crystal & symmetry & case & method & remark & result & observed \\
\hline
Ga2O2Se & I4/mmm & - & WC & - & near-Fermi-level density of states (DOS, window half-width ≈ 0.2 eV) 0.188 states/eV per atom & - \\
hcp Y & - & - & CHGNet 0.3.0 (machine-learned potential) & - & cell volume per atom 32.9 A^3/atom & volume = 33.18 Å³/atom (diffraction) \\
SnPtS4 & C2/m & +3% biaxial strain in (001), no Poisson relaxation & GLLB-SC & - & reciprocal of the direction-averaged inverse hole effective mass 0.759 mₑ & - \\
NbWO5 & Amm2 & - & DFT-PBE & - & density ρ 6.137 g/cm^3; mean nearest-neighbour (NN) spacing 1.928 angstrom; a 3.853 angstrom; unit-cell edge length b 3.830 angstrom; lattice constant c 13.08 angstrom; mean distance between the niobium site and the 5 closest atoms 1.957 angstrom & - \\
PbBi2SnO6 & P4/mmm & - & DFT-HSE06 & - & theoretical electronic band gap 0.00 eV & - \\
Mo2C & Pbcn & (001) biaxial strain, ε = +1% & DFT (LDA) & - & largest C–ligand distance in the first coordination shell 2.110 angstrom; ε⊥ (normal to the (001) plane) -0.800 % & - \\
HfSi2O6 & C222 & - & DFT-HSE06 & - & theoretical electronic band gap 6.66 eV & - \\
LaYSc2O6 & I-42m & (110) biaxial strain, ε = +0.5% & DFT-PBEsol & - & cell volume per atom 12.6 A^3/atom & - \\
SnGeSi4N8 & Pm & - & GFN1-xTB (tight binding) & - & aggregate shear-wave velocity VS 3.972 km s⁻¹; Debye temperature from elastic constants 582.7 K & - \\
MoAg & Pmma & - & EAM (force field) & - & cell volume per atom 17.4 A^3/atom & - \\
Ca2SO & P4/mmm & - & DFT-PBEsol & - & theoretical electronic band gap 2.19 eV & - \\
W3TaSi8 & P2/m & - & DFT-r2SCAN & - & mean distance between the tantalum site and the 10 closest atoms 2.635 angstrom & - \\
Cd2Bi2S4IBr & Cm & +1.2% biaxial strain in the (001) plane & optB88-vdW & - & reciprocal of the direction-averaged inverse hole effective mass 1.302 mₑ & - \\
CdCo2O4 & Pmmn & - & r²SCAN+rVV10 & - & formation energy from the elements -1.36 eV per atom & - \\
TiSiC2 & P3m1 & -2.4% uniaxial strain along [1-100] & DFT (LDA) & doubtful: it includes the strain energy of another functional's geometry & strain energy Es -1.003 meV/atom & - \\
TiHf2NbO8 & Cmm2 & - & DFT-HSE06 & - & highest spin moment of any atom 0.738 Bohr magnetons & - \\
3R-CuInO2 & - & - & PET-OMat-S (machine-learned potential) & without LO-TO splitting & ω_max(Γ) 627 cm^-1 & highest zone-centre phonon = 678 cm⁻¹ (3-layer polytype, powder, Raman) \\
HfNb3O8 & Immm & - & MACE-MPA-0 (machine-learned potential) & - & modulus of rigidity (Hill average) 75.27 GPa; Hill-averaged Young's modulus 203.1 GPa & - \\
1T-SnSe2 & P-3m1 & -1.5% biaxial strain in the (0001) plane & rev-vdW-DF2 & - & cell volume per atom 26.6 A^3/atom & unstrained SnSe2 (P-3m1): volume = 25.73 Å³/atom (diffraction) \\
MgZn3S4 & Pm-3m & - & PBE+D3(BJ) & doubtful & near-Fermi-level density of states (DOS, window half-width ≈ 0.2 eV) 0.075 states/eV per atom & - \\
GaB2As3 & Imm2 & (001) biaxial strain, ε = -0.5% & PET-OMat-S (machine-learned potential) & - & strain energy Es 0.474 meV/atom; mean in-plane stress (negative in compression) -0.938 GPa & - \\
SnPt3Se8 & - & sheet & DFT-PBEsol & - & theoretical Eg^dir 1.228 eV & - \\
layered perovskite RbLaTa2O7 & - & (110) biaxial strain, ε = +3% & PET-OMAD-S (machine-learned potential) & - & strain energy Es 10.72 meV/atom; mean in-plane stress (negative in compression) 3.552 GPa & - \\
CuPt-ordered InGaSb2 & - & - & SevenNet-l3i5 (machine-learned potential) & - & cell volume per atom 33.3 A^3/atom & - \\
BiSbTe3 & R-3m & uniaxial [1-100] strain of +1.5% & PET-OMAD-S+D3(BJ) (machine-learned potential) & - & strain energy Es 0.594 meV/atom; uniaxial stress (+ tensile, − compressive) 0.421 GPa & - \\
AsSbSTe2 & - & sheet, biaxial in-plane strain ε = +1.5% & AM05 & doubtful: the k-points may have missed a band edge, or a crossing of bands & electron affinity 4.96 eV & - \\
Hg7ZnSe3Te5 & R3m & - & DFT-r2SCAN & - & theoretical electronic band gap 0.00 eV & - \\
GaAlN2 & Pmn21 & - & PET-OMat-S (machine-learned potential) & - & modulus of rigidity (Hill average) 117.9 GPa; Hill-averaged Young's modulus 290.3 GPa; isotropic Poisson ratio (VRH) 0.231; theoretical Vickers hardness (Hv, empirical model) 17.80 GPa; polycrystalline P-wave velocity 8.533 km s⁻¹; aggregate shear-wave velocity VS 5.045 km s⁻¹ & - \\
Ge9Si & R3m & - & SevenNet-0 (machine-learned potential) & - & cell volume per atom 23.3 A^3/atom & - \\
Ti2CN & Cmmm & +3.6% [001]/[100] shear strain & MACE-MPA-0 (machine-learned potential) & - & strain energy Es 8.199 meV/atom; shear stress τ 7.383 GPa & - \\
TiNb2CN2 & P3m1 & - & DFT-PBEsol & - & bulk modulus K 311 GPa & - \\
PdGe & P6_3/mmc & optimized from the NiAs prototype & DFT-PBEsol & - & near-Fermi-level density of states (DOS, window half-width ≈ 0.2 eV) 0.401 states/eV per atom; ⟨vF⟩ 8.355 10⁵ m/s & - \\